Calculated properties

| crystal | symmetry | system | theory | remark | result | experiment |
|---|---|---|---|---|---|---|
| half-Heusler TiCoSb | - | - | OFR2 | - | unit cell dimension a 5.830 Å | a = 5.883 Å (C1b half-Heusler, X-ray powder diffraction) |
| Y3Sc2Al3O12 | No. 230 | using the r²SCAN-relaxed structure | CAM-B3LYP | - | calculated direct band gap 9.41 eV | band gap = 6.0 eV (garnet, 298 K) |
| CsSbSe2 | No. 14 | - | AM05 | - | formation energy from the elements -0.70 eV per atom | - |
| gahnite (ZnAl2O4) | - | - | optB86b-vdW | - | B0 197 GPa | bulk modulus = 201.7 GPa (normal spinel, high-pressure powder X-ray diffraction) |
| Cs2SnI6 double perovskite | - | - | RPBE | without LO-TO splitting | maximum zone-center phonon frequency (no LO-TO splitting) 143 cm⁻¹ | - |
| CoSb2O6 | No. 136 | - | RPBE | in its own antiferromagnetic order | net magnetization 0.00 μB per atom | - |
| D022 VAl3 | - | - | vdW-DF2 | - | unit cell dimension a 3.794 Å; unit cell dimension c 8.398 Å | a = 3.78, c = 8.33 Å (D0_22) |
| monoclinic B2S3 | P21/c | - | MS2 | - | formation energy from the elements -0.50 eV per atom | formation enthalpy = -60.3 kcal/mol (298.15 K, crystalline) |
| Ca4GdO(BO3)3 | Cm | - | RPBE | of the electrons alone, at long wavelengths | refractive index 1.78; birefringence Δn 0.0364 | size of the birefringence = 0.033 (single crystal, at 1064 nm) |
| bütschliite K2Ca(CO3)2 | - | - | MS2 | - | calculated direct band gap 4.86 eV | - |
| NbN | No. 225 | - | r2SCAN | - | formation energy from the elements -1.11 eV per atom | NbN (phase not stated): formation enthalpy = -59 kcal/mol (298 K) |
| HgCr2S4 | Fd-3m | - | vdW-DF3-opt2 | without LO-TO splitting | maximum zone-center phonon frequency (no LO-TO splitting) 369 cm⁻¹ | - |
| α-Fe2O3 | R-3c | - | MS2 | - | formation energy from the elements -1.62 eV per atom | formation enthalpy = -196.5 kcal/mol, or -1.704 eV/atom (hematite, 298 K) |
| Li2In2SiS6 | Cc | on the r2SCAN structure | r²SCAN0 | - | calculated E_gap 4.22 eV | band gap = 3.61 eV (powder) |
| ErBiW2O9 | No. 62 | - | r2SCAN | 4f levels left out | calculated direct band gap 3.48 eV | - |
| K2SiO3 | No. 14 | - | BLYP | it relaxed far from the starting structure | formation energy from the elements -2.42 eV per atom | K2SiO3 (orthorhombic): formation enthalpy = -1589.9 kJ/mol, or -2.7464 eV/atom (298 K) |
| thenardite-type Cd2SiO4 | - | - | vdW-DF3-opt2 | - | atomic volume 12.6 A^3/atom | - |
| Re2O7 | No. 19 | - | revPBE+D3 | D3 may have made this false | formation energy from the elements -1.46 eV per atom | formation enthalpy = -1240.1 kJ/mol (298 K) |
| NaBO2 | No. 167 | - | rVV10 | - | formation energy from the elements -2.40 eV per atom | formation enthalpy = -976 kJ/mol, or -2.53 eV/atom (trigonal, 298 K) |
| D022 VPt3 | - | - | BEEF-vdW | in its own antiferromagnetic order | net magnetization 0.00 μB per atom | saturation moment per atom = 0.025 μB (4.2 K, high-field magnetization to 150 kOe) |
| half-Heusler TiNiSn | - | - | r²SCAN0 | - | unit cell dimension a 5.859 Å | a = 5.93 Å (half-Heusler, powder) |
| Ni2B | No. 140 | - | B3LYP | - | atomic volume 8.8 A^3/atom | volume = 8.82 Å³/atom (diffraction) |
| ErPdBi | F-43m | - | RPBE | 4f levels left out | calculated E_gap 0.00 eV | - |
| HoCoO3 | No. 62 | - | rev-vdW-DF2 | - | atomic volume 10.2 A^3/atom | volume = 10.27 Å³/atom (diffraction) |
| Mg10Si3O14(OH)4 | No. 34 | - | r²SCAN+D4 | - | atomic volume 8.8 A^3/atom | volume = 8.94 Å³/atom (diffraction) |
| NaCl-type TmTe | - | 4f in valence | r²SCAN+rVV10 | in its own antiferromagnetic order | net magnetization 0.00 μB per atom | - |
| Sr(N3)2 | No. 70 | - | LDA | of the electrons alone, at long wavelengths | refractive index 1.78; birefringence Δn 0.410 | - |
| AlB2-type MnB2 | No. 191 | - | RPBE | - | atomic volume 7.9 A^3/atom | volume = 7.92 Å³/atom (diffraction) |
| wolframite-type MgWO4 | - | - | BEEF-vdW | without LO-TO splitting | maximum zone-center phonon frequency (no LO-TO splitting) 884 cm⁻¹ | highest zone-centre phonon = 916.8 cm⁻¹ (wolframite, 298 K, highest Raman-active mode, Ag; infrared modes not listed, Raman spectroscopy) |
| B1 LaTe | - | - | r²SCAN+D4 | - | formation energy from the elements -1.85 eV per atom | formation enthalpy = -279.2 kJ/mol (298 K, Knudsen effusion mass spectrometry) |
| hcp Zn | - | - | PBE | - | atomic volume 15.2 A^3/atom | volume = 15.21 Å³/atom (diffraction) |
| K2Au2SnS4 | No. 2 | - | r2SCAN | - | unit cell dimension a 7.362 Å; b-axis length 8.264 Å; unit cell dimension c 9.195 Å; interaxial angle alpha 72.18 deg; angle β between lattice vectors a and c 82.56 deg; interaxial angle gamma 68.74 deg | - |